Simulation summary

theta-Al2Cu (I4/mcm)
functional: DFT (LDA)
formation energy: -0.20 eV per atom
observed: formation enthalpy -40.2 kJ/mol (θ)

ordered Na0.5Li0.5BF4 (Amm2), biaxial ε_∥ = +1%, (010) plane
functional: PBE+D3(BJ)
remark: doubtful
hole mass (harmonic mean over directions): 6.173 m_e

Cu2O (Pn-3m)
functional: PBE+D3
remark: without LO-TO splitting
highest zone-center phonon frequency: 644 cm⁻¹
observed: highest zone-centre phonon 605 cm⁻¹ (cuprite, single crystal, infrared reflectance with Kramers-Kronig transformation)

ordered SnZr0.5Ti0.5O3 (Fm-3m)
functional: TPSS
volume: 13.2 Å³ per atom

ordered In0.5Al0.5As0.25P0.25Sb0.5 (Pmm2), -1.5% strain applied along the [100] axis
functional: DFT-PBE
longest distance from In to its first shell of neighbours: 2.800 Å
mean transverse strain: 0.414 %

hcp Ir (P63/mmc), -3% biaxial strain in the (0001) plane, other dimensions held
functional: SevenNet-0 (machine-learned potential)
lowest optical phonon at the zone centre (negative if imaginary): 65.85 cm⁻¹

CoPtNi6Si8 (Pm), at 10 GPa
functional: r²SCAN+rVV10
calculated band gap: 0.00 eV

LiFe6Ge3Si (R3m), -1.2% strain applied along the [0001] axis
functional: DFT-PBE
mean transverse strain: 0.206 %